| compound | symmetry | system | experiment | functional | remark | result |
|---|---|---|---|---|---|---|
| MgIn2GeO6 | R3, no. 146 | - | - | r2SCAN meta-GGA | without LO-TO splitting | top zone-centre optical mode 666 cm^-1 |
| platinum monoboride | P4/nmm, no. 129 | - | - | HSEsol | - | DOS within ~0.2 eV of E_F 0.275 states/eV per atom |
| CuMn2InS4 | I-42m, no. 121 | on the lattice of CuMn2InSe4 | - | HSE06 hybrid DFT | - | magnetization M 0.00 μ_B/atom |
| MnAg2AuS4 | I-42m, no. 121 | - | - | DFT (PBEsol) | - | E_form -0.15 eV atom⁻¹ |
| Ag2SiTeO6 | R3 | - | - | vdW-DF3-opt1 | - | V/N 12.3 Å³ per atom |
| Rb4AuCl3 | Cmmm, no. 65 | - | - | WC | doubtful | average electron effective mass 0.91 m₀ |
| TiPt3 | I4/mmm, no. 139 | - | TiPt3 (P-3m1): volume 14.61 Å³/atom (diffraction) | r²SCAN+D3(BJ) | - | V/N 14.9 Å³ per atom |
| barium pernitride | C2/c, no. 15 | on the lattice of RaN2 | - | HSE06 hybrid DFT | - | DOS within ~0.2 eV of E_F 0.418 states/eV per atom |
| Cd2OS | P3m1, no. 156 | at 1.5 GPa | - | SevenNet-l3i5 (machine-learned potential) | - | V/N 20.8 Å³ per atom |
| Hf2GaAs3 | P-4m2, no. 115 | - | - | SevenNet-0 (machine-learned potential) | - | incompressibility 108 GPa |
| GeSi5 | I-4m2, no. 119 | -3% uniaxial strain along [110], other dimensions held | - | r2SCAN meta-GGA | - | average nearest-neighbor distance ⟨d_NN⟩ 2.341 angstrom; min. Ge–1NN distance 2.367 angstrom; maximum distance from Ge to its first-shell neighbors 2.367 angstrom |
| AsF3 | Pna21 | - | - | r²SCAN+D3(BJ) | doubtful | V/N 15.5 Å³ per atom |
| MgZn2F6 | P-31m, no. 162 | at 16 GPa | - | vdW-DF-cx | - | V/N 10.1 Å³ per atom |
| Ga5P3As2 | Cm, no. 8 | - | - | MACE-MPA-0 (machine-learned potential) | - | E_form -0.40 eV atom⁻¹ |
| Cd4Zn2SeS3Te2 | C2, no. 5 | - | - | HSE06 hybrid DFT | - | highest zone-center phonon frequency of the computed cell 277.0 cm^-1; ΔH_mix relative to Cd2ZnS2Te (Imm2) and Cd2ZnSe2Te (Imm2) 1.931 meV atom⁻¹ |
| InGaAl2Sb2As2 | Cm, no. 8 | - | - | DFT (PBEsol) | - | incompressibility 57 GPa |
| ZnFeSb | P4/nmm, no. 129 | - | - | PET-OMat-S (machine-learned potential) | - | E_form 0.00 eV atom⁻¹ |
| In2GaPAs2 | P3m1, no. 156 | on the lattice of In2GaPSb2 | - | WC | - | calculated band-gap energy 0.00 eV |
| TaMo2 | Fd-3m, no. 227 | - | - | SOGGA | without LO-TO splitting | top zone-centre optical mode 378 cm^-1 |
| Mg6Ti2NbPb3 | C2/m | - | - | SevenNet-0 (machine-learned potential) | - | V/N 21.4 Å³ per atom |
| K2H2S | I4/mmm, no. 139 | - | - | DFT (PBEsol) | - | V/N 19.6 Å³ per atom |
| KLiCdO2 | P3m1, no. 156 | - | - | HSE06 hybrid DFT | - | calculated smallest valence-to-conduction band gap at the same k-point 2.530 eV |
| ScGe2TaO6 | Amm2, no. 38 | - | - | sX-LDA | - | calculated smallest valence-to-conduction band gap at the same k-point 3.828 eV |
| In2PtAg | P4/mmm, no. 123 | - | - | HISS+SOC | - | calculated band-gap energy 0.00 eV |
| CaSn4Se3S2 | Cm, no. 8 | - | - | r²SCAN+SOC | - | calculated smallest valence-to-conduction band gap at the same k-point 0.518 eV |
| HfRh2Zn | Fm-3m | on the lattice of HfAu2Zn | - | DFT (PBEsol) | - | DOS within ~0.2 eV of E_F 0.333 states/eV per atom; Fermi-surface average of v_F 3.805 10⁵ m/s; direction-averaged ω_p 2.906 eV; directionally averaged resistivity–mean free path product 28.33 10⁻¹⁶ Ω m² |
| Sn3AsO4F3 | R3, no. 146 | - | - | r2SCAN meta-GGA | - | average electron effective mass 1.08 m₀ |
| BaPb2MgO | P4/mmm, no. 123 | - | - | r2SCAN meta-GGA | - | elastic stiffness constant C33 124.5 GPa; elastic stiffness constant C44 15.18 GPa; Poisson's ratio from the Hill-averaged bulk and shear moduli 0.288; v_L (polycrystal) 3.239 km s⁻¹; v_t (polycrystal) 1.767 km s⁻¹; Debye characteristic temperature from elastic data 194.8 K |
| BaMg2PAs | P3m1, no. 156 | - | - | r2SCAN meta-GGA | - | V/N 26.0 Å³ per atom |
| MoNAs | Cmc21, no. 36 | - | - | DFT-LDA | - | calculated band-gap energy 0.00 eV |
| W2MnCr3 | Amm2, no. 38 | - | - | optB88-vdW | - | DOS within ~0.2 eV of E_F 0.993 states/eV per atom |
| Al4PN3 | P-43m, no. 215 | - | - | HSE06 hybrid DFT | - | calculated band-gap energy 0.57 eV |